Crystal	Symmetry	Case	Functional	Remark	Result	expt.
Ba₃CaRu₂O₉	P3̄m1	neutral vacant Ru site, 30-atom supercell, elemental reference states	MACE-MPA-0 (machine-learned potential)	-	energy of formation 6.92 eV	-
In₂GaP₂As	P3m1	-	DFT-PBE	doubtful: the gap is so narrow that the bands may be crossed or inverted	calculated E_g^dir 0.061 eV	-
Ga2Al2P3As	Pm	-	DFT-PBEsol	-	average volume per atom 20.9 Å³/atom	-
InTaO4	-	(001) film, about 8 Å thick, with Se for the outermost O	DFT-PBEsol	-	electron affinity χ 5.52 eV	-
Ti3WCu4	I4mm	-	vdW-DF-cx	-	formation energy -0.03 eV atom⁻¹	-
rutile-type silica (110)	-	d_slab = 6.0 Å	HSE06@PBE	-	calculated E_g^dir 6.067 eV	bulk SiO2 (P42/mnm): optical gap 8.75 eV (single crystal, 290 K, optical absorption threshold)
FeNiB₂ (010)	Amm2	d_slab = 8.6 Å	DFT-PBEsol	-	magnetization M 0.25 Bohr magnetons per atom	-
VWSi₄ (100)	C2/m	d_slab = 3.9 Å	DFT-PBE	-	WF 4.40 eV	-
AlGaMgO₄	R3m	N replacing O (next to 1 Ga and 3 Mg), doped with 6.25% nitrogen	DFT-PBE	-	total magnetic moment per cell 0.999 Bohr magnetons; largest atomic spin magnetic moment 0.515 Bohr magnetons	-
W2ReS6	Cm	sheet, 2 layers	optB88-vdW	-	near-Fermi-level density of states (DOS, window half-width ≈ 0.2 eV) 0.558 states/eV per atom	-
YPd₂Sb₂ (100)	P4/nmm	d_slab = 6.7 Å	PET-MAD-S 1.6 (machine-learned potential)	-	surface energy per unit area 0.79 J/m^2	-
InBPAs (112̄0)	P3m1	d_slab = 3.7 Å	PBEsol+D3(BJ)	-	electron affinity χ 4.37 eV	-